Simulation summary

With DFT-HSE06, we obtain for Na2TlCl5 (I4mm) a strong optical absorption onset E_onset at 10 μm⁻¹ of 4.342 eV, a spectral reflectance at 589 nm of 4.305 %, an index of refraction at 589 nm of 1.524, an extinction coefficient k at 589 nm of 0.000, an index of refraction at 193 nm of 1.468 and an extinction coefficient k at 193 nm of 0.853.
With DFT-PBEsol, we obtain for Hg3AsCl2Br (Pm) (remark: doubtful: the gap is so narrow that the bands may be inverted) an effective mass of electrons of 0.07 m0.
Calculations on Sn2PtS6 (C2/m) (under biaxial strain of -1% in the (001) plane) with rev-vdW-DF2 yield a calculated band gap E_g of 0.99 eV.
As measured, unstrained MgGeO3 (C2/c) has a volume of 10.88 Å³/atom (293 K, diffraction). With DFT-r2SCAN, we obtain for orthoenstatite-type MgGeO3 (under biaxial strain of -0.75% in the (001) plane) an average volume per atom of 11.2 A^3/atom.